According to PET-MAD-S 1.6 (machine-learned potential), 3C-silicon carbide (F4̄3m, no. 216) has a volume of 10.3 Å³/atom. In the lab, it shows a volume of 10.35 Å³/atom (diffraction).

At the DFT (PBEsol) level, low quartz (silica) (under biaxial strain of +1% in the (0001) plane) shows a volume of 13.1 Å³/atom. Experiment gives unstrained SiO2 (P3221) a volume of 12.56 Å³/atom (298 K, diffraction).

According to DFT (PBE), copper (Fm3̄m, no. 225) has a volume of 11.8 Å³/atom. When it is measured, the volume is 11.81 Å³/atom (diffraction).

At the DFT (r2SCAN) level, wurtzite CdTe (P63mc) (at 1.5 GPa) shows a volume of 34.1 Å³/atom. When CdTe (F-43m) at ambient pressure is measured, the volume is 34.01 Å³/atom (diffraction).

According to PET-OMat-S (machine-learned potential), rhombohedral Sb (R-3m) (at 1 GPa) has a volume of 31.1 Å³/atom. In the lab, Sb (R-3m) at ambient pressure shows a volume of 30.20 Å³/atom (diffraction).

According to DFT (r2SCAN), WNbC (tungsten niobium carbide) (R3m, no. 160) has a volume of 13.2 Å³/atom.

According to DFT (r2SCAN), nitratine (NaNO3) (R-3c) has a volume of 12.0 Å³/atom. Experimentally, NaNO3 (R-3c) has a volume of 12.50 Å³/atom (diffraction).

At the DFT (PBEsol) level, KLaO₂ (potassium lanthanum oxide) (R3̄m, no. 166) shows a volume of 18.2 Å³/atom. Measurements on it find a volume of 18.49 Å³/atom (diffraction).

According to DFT (r2SCAN), cubic trivanadium silicide (3 GPa) has a volume of 12.6 Å³/atom. Experimentally, V3Si (Pm-3n) at ambient pressure has a volume of 13.24 Å³/atom (diffraction).

According to DFT (PBEsol), CHf₂N (R3m, no. 160) has a volume of 14.9 Å³/atom.

According to MACE-MPA-0 (machine-learned potential), body-centered cubic silver has a volume of 18.3 Å³/atom. In the lab, Ag (Fm-3m) shows a volume of 17.06 Å³/atom (diffraction).

According to DFT (PBEsol), delafossite copper aluminum oxide (R3̄m, no. 166) (uniaxial strain ε = +1.5% along [112̄0]) has a volume of 10.0 Å³/atom. When unstrained CuAlO2 (R-3m) is measured, the volume is 10.04 Å³/atom (diffraction).

According to DFT (r2SCAN), TiTaC2 (P4/mmm) has a volume of 10.7 Å³/atom.

At the PET-OMAD-S (machine-learned potential) level, Ta (Im-3m) (+3% biaxial strain in the (001) plane) shows a volume of 18.0 Å³/atom. In experiments on unstrained Ta (Im-3m), the volume is 18.01 Å³/atom (diffraction).

According to PET-OMAD-S (machine-learned potential), CNTaZr (P4/mmm, no. 123) has a volume of 11.4 Å³/atom.

According to WC, sodium (Im3̄m, no. 229) (8 GPa) has a volume of 23.4 Å³/atom. When Na (Im-3m) at ambient pressure is measured, the volume is 37.71 Å³/atom (5 K, diffraction).